Simulation summary

PBEsol gives wurtzite MgS in P63mc a volume of 22.5 Å³ per atom. Experiment gives MgS (Fm-3m) a volume of 17.61 Å³/atom (diffraction).
r²SCAN predicts that the silver bismuth oxide AgBiO2 in C2/c, #15 has a volume of 15.7 Å³ per atom.